| crystal | space group | system | method | result | observed |
|---|---|---|---|---|---|
| Sr2WO5 (strontium tungsten oxide) | Pnma | - | DFT-r2SCAN | density 6.66 g/cm³; energy above competing phases 4 meV/atom; cohesive energy 6.18 eV/atom | - |
| LuRhBi intermetallic | F-43m | - | r2SCAN+rVV10 | density 11.69 g/cm³; cohesive energy 5.12 eV/atom; states at Fermi level 0.817 per eV per atom | - |
| YOCl | Pmmn | - | r2SCAN+D4 | magnetic moment 0.0 μB/atom | - |
| YAlO3 (yttrium aluminum oxide) | R-3c | - | r2SCAN+rVV10 | formation energy -3.7 eV/atom | YAlO3 (perovskite, Pnma): formation enthalpy = -1813.4 kJ/mol (298 K) |
| H\|Ge4\|NC at +1.5% strain with 11×10¹² electrons per cm² | - | - | Quantum ESPRESSO (PBE, charged gate) | Stark shift of the gap -66 meV | - |
| HoOF | R-3m | - | DFT-r2SCAN | formation energy -4.3 eV/atom | formation enthalpy = -4.21 eV/atom (powder, 298 K, oxide melt drop solution calorimetry) |
| PtCu | Pm-3m | compare: structure | LDA against the same structure | energy in LDA above the lower structure in its try's report 60 meV per atom | - |
| Cl–Si(O)(O)–O–Si–NH2 dimer under +0.5% strain | - | - | r2SCAN ΔSCF with a full core hole | O 1s shift -0.32 eV; Si 2p shift of the right atom 1.39 eV | - |